| formula | space group | case | theory | remark | computed minimum direct band gap [eV] | observed |
|---|---|---|---|---|---|---|
| In2AlAs3 | I-4m2 | -3% uniaxial strain along [110], other dimensions held | GLLB-SC | - | 0.998 | - |
| ZrGeSi2O8 | P3m1 | on the lattice of TiGeSi2O8 | DFT-r2SCAN | - | 4.901 | - |
| Al2PCl | P-6m2 | on the lattice of Ga2PCl | HSE03 | - | 1.206 | - |
| LiAgTa2O6 | R32 | +3% biaxial strain in the (0001) plane | HSE06@PBE | - | 3.989 | - |
| CuAlC2O6 | R-3 | +0.75% biaxial strain in the (0001) plane | WC | - | 1.312 | - |
| Li2TaNbO6 | R-3 | +0.8% uniaxial strain along [1-100] | DFT-PBE | - | 2.924 | - |
| SrTi2GeO6 | P4/mmm | - | DFT-PBE | - | 2.184 | - |
| LuTlTe2 | I4/mcm | - | DFT-PBEsol | - | 0.912 | - |
| ordered Ta0.5Nb0.5N | Imm2 | - | DFT (LDA) | - | 0.627 | - |
| ordered Sn0.25Si0.25Ge0.5 | P-4m2 | - | r2SCAN+SOC | - | 0.260 | - |
| Ta2O5 | Pmmn | - | HSE06@PBE | - | 4.571 | Ta2O5 (Amm2): band gap 4.0 eV (powder, diffuse reflectance) |
| rutile GeO2 | - | - | HSEsol | - | 3.615 | band gap 4.68 eV (rutile, 10 K, optical absorption) |
| BaSnGe3O9 | P-6c2 | at 8 GPa | WC | - | 3.436 | - |
| GeSe | - | nanosheet, +3% biaxial strain in its plane | DFT-HSE06 | - | 1.798 | - |
| Rb4ZrSe4 | P-43m | -2% biaxial strain in the (110) plane | HSE06@PBE | - | 3.713 | - |
| Al2Ga2PAs3 | Pm | - | HSE06@PBE | - | 2.067 | - |
| CsCuO | Cmcm | - | PBE0 | - | 3.035 | - |
| AlI3 | - | nanosheet | DFT-HSE06 | - | 3.398 | - |
| GeSi2 | Cm | at 4 GPa | mBJ | - | 1.146 | - |
| ordered Ga0.25Al0.75N | P-43m | at 4 GPa | DFT-HSE06 | - | 4.667 | Ga0.25Al0.75N (alloy, wurtzite, P63mc): band gap 5.25 eV (film, 300 K, deep-UV photoluminescence) |
| InGaAlN3 | P3m1 | +3.6% uniaxial strain along [0001] | r2SCAN+D3(BJ) | - | 0.535 | - |
| ordered Sn0.5Si0.5O2 | Cmmm | -0.5% uniaxial strain along [001] | DFT-PBE | - | 1.810 | - |
| AlB2N3 | Cmc2_1 | +1.6% biaxial strain in the (010) plane | DFT-PBE | - | 4.666 | - |
| Si3Ge2Sn | Imm2 | -2.4% uniaxial strain along [100] | PBE0 | doubtful: the step to a band edge, which was taken from another method's bands, may not hold here | 1.518 | - |